- orthorhombic MgLa$_{3}$S [Pmmm]: HISS wavenumber of the lowest-lying optical phonon at the Brillouin zone centre (negative if imaginary) 43.63 cm⁻¹
- tetragonal K$_{2}$TaNbO$_{6}$ [P4/mmm]: PBEsol wavenumber of the lowest-lying optical phonon at the Brillouin zone centre (negative if imaginary) -173.7 cm⁻¹, mean electronic dielectric constant ε$_{∞}$ 5.938, directionally averaged long-wavelength refractive index 2.437, double refraction (n$_{e}$ − n$_{o}$) -0.005; vs experiment: KTa0.5Nb0.5O3 (alloy): refractive index = 2.275 (film, at 488 nm)
- orthorhombic In$_{3}$VO$_{4}$ [Imm2]: PET-OMAD-S (machine-learned potential) wavenumber of the lowest-lying optical phonon at the Brillouin zone centre (negative if imaginary) 25.57 cm⁻¹
- rhombohedral Ba$_{2}$PdSe [R-3m]: MACE-MPA-0 (machine-learned potential) wavenumber of the lowest-lying optical phonon at the Brillouin zone centre (negative if imaginary) 62.30 cm⁻¹
- tetragonal MnMoCo$_{6}$Ga$_{4}$ [I4/mmm]: SevenNet-0 (machine-learned potential) wavenumber of the lowest-lying optical phonon at the Brillouin zone centre (negative if imaginary) 54.55 cm⁻¹
- RuGe2 [P4/mmm]: MACE-MPA-0 (machine-learned potential) wavenumber of the lowest-lying optical phonon at the Brillouin zone centre (negative if imaginary) 119.7 cm⁻¹
- SnGe3C10 [R3m]: PET-MAD-S 1.6 (machine-learned potential) wavenumber of the lowest-lying optical phonon at the Brillouin zone centre (negative if imaginary) 43.60 cm⁻¹
- cubic VCu$_{7}$ [Fm-3m]: PBEsol wavenumber of the lowest-lying optical phonon at the Brillouin zone centre (negative if imaginary) 105.0 cm⁻¹
- 15R-ZnS: PBEsol wavenumber of the lowest-lying optical phonon at the Brillouin zone centre (negative if imaginary) 48.18 cm⁻¹, mean electronic dielectric constant ε$_{∞}$ 6.067, directionally averaged long-wavelength refractive index 2.463, double refraction (n$_{e}$ − n$_{o}$) 0.010; vs experiment: ZnS (F-43m): refractive index = 2.364 (at 600 nm, minimum deviation in a prism); ZnS (phase not stated): electronic permittivity = 5.07 (square of refractive index, labelled sodium D line); ZnS (wurtzite, P63mc): size of the birefringence = 0.004 (single crystal, at 1400 nm)
- tetragonal Ti$_{3}$Co$_{2}$Cu [P4/mmm]: EAM (force field) wavenumber of the lowest-lying optical phonon at the Brillouin zone centre (negative if imaginary) 127.7 cm⁻¹
- BAl4P4As [I-4]: MACE-MPA-0 (machine-learned potential) wavenumber of the lowest-lying optical phonon at the Brillouin zone centre (negative if imaginary) 134.2 cm⁻¹
- Ga2Al5Sb7 [R3m]: PBEsol wavenumber of the lowest-lying optical phonon at the Brillouin zone centre (negative if imaginary) 27.22 cm⁻¹